First-principles data

[HSE06] LiZr₂Sn₃TaO₁₃ (No. 4): volume = 11.8 Å³/atom
[HSE06] Cu₄GeSiS₆ (No. 7): volume = 18.2 Å³/atom
[r2SCAN] Fe₂Pd₅Pt₂ (No. 12): volume = 14.6 Å³/atom
[r2SCAN] Pt₃Be (No. 221): volume = 13.9 Å³/atom
[r2SCAN+D4] GeS₂ (No. 116): volume = 24.5 Å³/atom; vs expt.: GeS2 (I-42d): volume 22.88 Å³/atom (diffraction)
[r2SCAN] ZnCO3 (P3121): volume = 11.3 Å³/atom; vs expt.: ZnCO3 (R-3c): volume 9.39 Å³/atom (diffraction)
[r2SCAN+rVV10] SnSe₂ (No. 137): volume = 29.3 Å³/atom; vs expt.: SnSe2 (P-3m1): volume 25.64 Å³/atom (diffraction)
[r2SCAN] Lu₂Ge₂O₇ (No. 12), spin-paired calculation: volume = 13.6 Å³/atom; vs expt.: Lu2Ge2O7 (P41212): volume 12.43 Å³/atom (diffraction)